[vdW-DF3-opt1] ordered Mg₀.₅Zn₀.₅Se (space group R3m): harmonic mean of the directional hole effective masses = 0.303 m0
[DFT (PBEsol)] CaPtH₂ (space group R-3m): harmonic mean of the directional hole effective masses = 0.250 m0, polycrystalline shear modulus in the Voigt-Reuss-Hill approximation = 17.25 GPa, isotropic Young's modulus in the Voigt–Reuss–Hill (VRH) scheme = 46.80 GPa, elastic stiffness c11 = 77.29 GPa, elastic stiffness c12 = 38.32 GPa
[HSE06 hybrid DFT] MoRh (space group P4/mmm) (remark: without LO-TO splitting): highest optical phonon frequency at Γ = 194 cm⁻¹
[DFT-LDA] AlN (space group F-43m), +1.2% shear strain between [001] and [110] (remark: without LO-TO splitting): highest optical phonon frequency at Γ = 669 cm⁻¹ [expt.: AlN (F-43m): highest zone-centre phonon 646 cm⁻¹ (film, infrared spectroscopic ellipsometry)]
[DFT-LDA] Cd₂Hg₂SeTe₃ (space group Pmm2): ΔH_f = -0.3 eV per atom
[HSE06@PBE] rock salt CsF, +1.6% uniaxial strain along [001], other dimensions held: calculated min. direct gap = 7.715 eV
[r2SCAN meta-GGA] TiPdNiIn (space group F-43m): ΔH_f = -0.5 eV per atom
[Stillinger-Weber (force field)] CdHgZn₂Se₄ (space group P3m1), +2.25% shear strain between [11-20] and [1-100]: lowest zone-center optical phonon frequency (negative if imaginary) = 40.92 cm⁻¹
[DFT-LDA] TiSiC2 (space group P-4m2), at 5 GPa: volume = 11 Å^3/atom
[HSE06 hybrid DFT] Li₂Ge (space group Cmcm): Debye temperature from elastic constants = 361.9 K
[TPSS] CdSiN2 (space group I-42d): volume = 12 Å^3/atom
[DFT (PBEsol)] Lu₂SiS (space group R-3m): lowest zone-center optical phonon frequency (negative if imaginary) = 99.66 cm⁻¹
[DFT (PBEsol)] RbKAgAs (space group P2₁/m): volume = 30 Å^3/atom
[PET-OMAD-S (machine-learned potential)] cubic antiperovskite Sr₃NSb: longitudinal wave speed c_L in a polycrystal = 4.716 km/s, transverse elastic wave velocity in the polycrystal = 2.996 km/s, Debye temperature from elastic constants = 326.9 K
[rMS-RPBEl] AuAlS2 (space group C2/c): ΔH_f = -0.6 eV per atom
[DFT (PBEsol)] NaMg₂InSeS₃ (space group Cm): ΔH_f = -1.1 eV per atom
[DFT (PBEsol)] TaIr (space group P4/mmm): lowest zone-center optical phonon frequency (negative if imaginary) = 126.2 cm⁻¹
[DFT (PBEsol)] AuAlSe₂O₈ (space group C2/m): volume = 15 Å^3/atom
[HSE06 hybrid DFT] Mg₄La₅Y₃ (space group I4/mmm): ΔH_f = -0.1 eV per atom
[r2SCAN meta-GGA] ZnZr (space group P4/nmm): ρ × λ parallel to the c axis = 30.43 10⁻¹⁶ Ω m²
[DFT (PBEsol)] YSnN2 (space group R-3m): elastic stiffness c13 = 94.89 GPa, elastic stiffness c33 = 272.4 GPa, elastic stiffness c44 = 54.07 GPa, ν (Hill average) = 0.289, longitudinal wave speed c_L in a polycrystal = 5.806 km/s, transverse elastic wave velocity in the polycrystal = 3.160 km/s
[r2SCAN meta-GGA] GeP₂ (space group Pa-3): density of states N(E) averaged over approximately E_F ± 0.4 eV = 0.229 states/eV per atom
[PET-OMAD-S (machine-learned potential)] Sc₃ZnGa₂ (space group P4/mmm): lowest zone-center optical phonon frequency (negative if imaginary) = 109.3 cm⁻¹
[rSCAN] Ba₂AlAsO₆ (space group Fm-3m) (remark: doubtful): harmonic mean of the directional hole effective masses = 1.049 m0